DFT results

Within PBEsol+SOC, DyLi2Pb in Fm-3m (lattice fixed to that of DyPd2Pb) is found to have a total magnetic moment per atom of 1.12 μB/atom. Within PBEsol, TaGe2 in P4/nmm is found to have a volume per atom of 16.7 Å3/atom. Experiment gives TaGe2 (P6222) a volume of 15.79 Å³/atom (diffraction).